First-principles data

InSO3H (space group P-1, no. 2) / PBEsol / atomic volume 13 Å^3/atom
KYSiSe2S2 (space group P21) / HSE06 / atomic volume 27 Å^3/atom
V10SrO15 (space group Cmce, no. 64), +1% axial strain in the [010] direction / r2SCAN / atomic volume 10 Å^3/atom [expt.: unstrained V10SrO15 (Cmce): volume = 10.29 Å³/atom (diffraction)]
InZr2N MAX phase, +0.5% axial strain in the [0001] direction / r2SCAN+SOC / atomic volume 18 Å^3/atom
InB2 (space group P6/mmm, no. 191) / PBEsol / atomic volume 12 Å^3/atom
RuO4 (space group C2/c), at 3 GPa / r2SCAN+D3(BJ) / atomic volume 13 Å^3/atom
AlLa2O2 (space group I4/mmm, no. 139) / HSE06 / atomic volume 24 Å^3/atom
TiV5Cr2 (space group I4/mmm) / PBEsol / atomic volume 13 Å^3/atom
HfSi (space group Fm-3m) / r2SCAN / atomic volume 19 Å^3/atom [expt.: HfSi (Pnma): volume = 16.97 Å³/atom (diffraction)]
B5SbAs4 (space group R3m) / GFN1-xTB (tight binding) / atomic volume 14 Å^3/atom
MoSnCu6S8 (space group F-43m, no. 216), P = 8 GPa / PBEsol / atomic volume 17 Å^3/atom
HgS (space group P63/mmc) / r2SCAN / atomic volume 26 Å^3/atom [expt.: HgS (F-43m): volume = 25.05 Å³/atom (diffraction)]
MgGeO3 (space group P21/m), at 2 GPa / rev-vdW-DF2 / atomic volume 12 Å^3/atom [expt.: MgGeO3 (C2/c) at ambient pressure: volume = 10.88 Å³/atom (293 K, diffraction)]
BeZnSiGeAs4 (space group P1) / r2SCAN / atomic volume 21 Å^3/atom
MnRb2Br4 (space group Fmmm, no. 69), -2% axial strain in the [001] direction / SevenNet-l3i5 (machine-learned potential) / atomic volume 35 Å^3/atom
Ru2BiKO6 (space group P4/mmm, no. 123) / PBEsol / atomic volume 12 Å^3/atom